Calculated properties

| crystal | space group | functional | bandgap (r2SCAN, SOC included) [eV] | experiment |
|---|---|---|---|---|
| Cs3PO3S | P21/m | r²SCAN + SOC | 4.45 | - |
| Yb2Si5N8 | Cc | r²SCAN + SOC | 0.09 | - |
| AgCNH2S2 | I-42d | r²SCAN + SOC | 2.16 | - |
| LaBN2 | P-1 | r²SCAN + SOC | 2.47 | - |
| InHfSbO6 | P-31c | r²SCAN + SOC | 2.92 | - |
| Na2CaPbCl8 | P2/m | r²SCAN + SOC | 1.06 | - |
| Rb2CdBr4 | P21/m | r²SCAN + SOC | 3.69 | - |
| NaGe3AsP2 | Pmc21 | r²SCAN + SOC | 1.32 | - |
| K2Al(SO4)F3 | Pbcn | r²SCAN + SOC | 6.83 | - |
| C22H14F2 | P-1 | r²SCAN + SOC | 3.12 | - |
| α-lithium aluminate | - | r²SCAN + SOC | 7.47 | - |
| Ba(OH)I·4H2O | P-1 | r²SCAN + SOC | 4.06 | - |
| Sr2PdF6 | Cmce | r²SCAN + SOC | 1.98 | - |
| Tl2HfI5Br | I4mm | r²SCAN + SOC | 1.88 | - |
| RbNaCd2Br6 | R3 | r²SCAN + SOC | 2.26 | - |
| Tl2Pt5S6 | P21/c | r²SCAN + SOC | 1.03 | - |
| Ca2CeThN4 | P2/m | r²SCAN + SOC | 1.11 | - |
| Ag6TaNbTe8 | P-4m2 | r²SCAN + SOC | 1.14 | - |
| C13H13N3O5 | P-1 | r²SCAN + SOC | 1.45 | - |
| Al2VO4(OH)3 | C2/m | r²SCAN + SOC | 3.95 | - |
| C16H12N2O2 | P21/c | r²SCAN + SOC | 2.06 | - |
| C5H5CuN4 | Pca21 | r²SCAN + SOC | 1.84 | - |
| copper gallium oxide | Pna21 | r²SCAN + SOC | 0.53 | band gap 1.47 eV (powder, diffuse reflectance absorption edge) |
| lanthanum niobate | P2/c | r²SCAN + SOC | 3.87 | LaNbO4 (monoclinic fergusonite, C2/c): band gap 4.35 eV (powder, UV-vis diffuse reflectance) |